At the GGA-PBEsol level, LaTeO$_{4}$F (C2/m) shows an average electron effective mass of 0.92 mₑ.
According to r2SCAN+D3(BJ), a TaAu$_{4}$(110) slab (I4/mmm) (6.2 Å thick) has a density of states within about 0.2 eV of the Fermi energy of 0.475 states/eV per atom.
At the r²SCAN level, Zr$_{3}$Al$_{2}$ (P4$_{2}$/mnm) shows an E$_{f}$ of -0.5 eV per atom. Experiment gives Zr3Al2 (P42/mnm) a formation enthalpy of -245 kJ/mol (tetragonal Al2Zr3 type (tP20), 298 K, solution calorimetry in liquid Al).
At the HSE12 level, PtNiZn$_{3}$ (C2/c) shows a density of states within about 0.2 eV of the Fermi energy of 0.217 states/eV per atom.